crystal & symmetry & case & theory & result & measured \\
\hline
Bi$_{2}$SbTe$_{3}$ & P$\bar{3}$m1 & -2.4% biaxial strain parallel to (0001), zero out-of-plane strain & LDA & theoretical band gap 0.00 eV & - \\
Cd$_{2}$TeSe & Cm & - & PBE & volume 32.7 Å³ per atom & - \\
Cs$_{2}$RbNi$_{2}$F$_{7}$ & I4/mmm & - & r2SCAN & net moment 0.00 μB per atom & - \\
Ag & - & - & PBEsol & density of states within about 0.2 eV of the Fermi level 0.262 states/eV per atom; mean Fermi velocity 14.21 10⁵ m/s; shear modulus (Hill average) 34.89 GPa; Young's modulus (Hill average) 95.31 GPa; elastic constant C11 143.2 GPa; elastic constant C12 106.2 GPa & shear modulus 30.3 GPa (fcc), Young's modulus 76 GPa (fcc, 293 K), C11 124 GPa (single crystal, 300 K), C12 97.3 GPa (0 K, adiabatic) \\
TaNb$_{3}$P$_{4}$ & C2/m & - & r2SCAN & energy of formation -0.66 eV per atom & - \\
SnPtSe$_{4}$ & P2/c & uniaxial strain ∥ [010]: -2.4% & rev-vdW-DF2 & lattice constant a 5.925 Å; lattice constant b 7.457 Å; lattice constant c 6.577 Å; density 7.224 g/cm³; mean distance to the nearest neighbour 2.558 Å; shortest distance from Sn to its first shell of neighbours 2.700 Å & - \\
AlB2-type CaSi2 & P6/mmm & - & PBEsol & energy of formation -0.37 eV per atom & CaSi2 (C12, R-3m): formation enthalpy -151 kJ/mol (298 K) \\
MgZnCl$_{4}$ & C2/m & under biaxial strain of -0.8% in the (100) plane & PBE+D3(BJ) & longest distance from Cl to its first shell of neighbours 2.494 Å; strain normal to the (100) plane 0.511 % & - \\
La$_{2}$YLuO$_{6}$ & P3m1 & under biaxial strain of -0.75% in the (0001) plane & MACE-MPA-0 (machine-learned potential) & volume 14.9 Å³ per atom & - \\
NiCu3 & Pmmm & on the lattice of PtCu3 & PBE & theoretical band gap 0.00 eV & unstrained Cu0.75Ni0.25 (alloy, Fm-3m): band gap 0 eV (metallic, no gap) \\
Cd$_{5}$Zn$_{3}$Se$_{8}$ & Cm & - & MACE-MPA-0+D3(BJ) (machine-learned potential) & shear modulus (Hill average) 15.25 GPa; Young's modulus (Hill average) 41.57 GPa; Poisson's ratio (Hill average) 0.363; longitudinal speed of sound in a polycrystal 3.602 km/s; transverse speed of sound in a polycrystal 1.671 km/s; elastic Debye temperature 188.2 K & - \\
LaYGa$_{2}$S$_{6}$ & P4/mmm & - & PBEsol & energy of formation -1.00 eV per atom & - \\